First-principles data

Within r2SCAN meta-GGA, ordered Si0.5Ge2.5N4 in Pm (+1.6% isotropic strain within the (001) plane) is found to have a volume of 12 Å^3/atom.
Within r²SCAN+rVV10, SnCdS2 in R3m is found to have a volume of 27 Å^3/atom.
Within PBE+U, CrLa4LiO8 in Cmmm is found to have a volume of 13 Å^3/atom.
Within GGA-PBEsol, AlGaAsSb in Pmm2 is found to have a volume of 26 Å^3/atom.
Bi2PbTe4 in I-4m2 (1.5 GPa) was studied in GFN1-xTB (tight binding), where its volume equals 32 Å^3/atom.
2H-aluminum monophosphide (+1% isotropic strain within the (0001) plane) was studied in MACE-MPA-0 (machine-learned potential), where its volume equals 21 Å^3/atom.
MnSb in Cmcm was studied in GGA-PBEsol, where its volume equals 18 Å^3/atom. In experiments on MnSb (P63/mmc), the volume is 21.26 Å³/atom (diffraction).
KLaTi2O6 in Pmm2 was studied in GGA-PBEsol, where its volume equals 12 Å^3/atom.
Zn3Hg5S7Se in P3m1 (-1.5% isotropic strain within the (11-20) plane) was studied in PET-MAD-S 1.6 (machine-learned potential), where its volume equals 24 Å^3/atom.
Al2Cu in I4/mmm (+2% uniaxial strain along [100]) was studied in GGA-PBEsol, where its volume equals 14 Å^3/atom. In experiments on unstrained Al2Cu (I4/mcm), the volume is 14.96 Å³/atom (diffraction).
NiCo3Si8 in Pm-3m was studied in PET-MAD-S 1.6 (machine-learned potential), where its volume equals 13 Å^3/atom.
Within PET-OMAD-S (machine-learned potential), simple cubic elemental tin is found to have a volume of 28 Å^3/atom. When Sn (I41/amd) is measured, the volume is 27.05 Å³/atom (diffraction).
Zn3Be3S4Se2 in Cm was studied in PET-OMAD-S (machine-learned potential), where its volume equals 18 Å^3/atom.
Within AM05, Al2Ni2CoNb in Amm2 is found to have a volume of 13 Å^3/atom.
Within GGA-PBEsol, Pb2ZrTiO6 in P4/mmm (at 3 GPa) is found to have a volume of 13 Å^3/atom.
GaSrSiH in P3m1 was studied in GGA-PBE, where its volume equals 19 Å^3/atom. When it is measured, the volume is 19.00 Å³/atom (diffraction).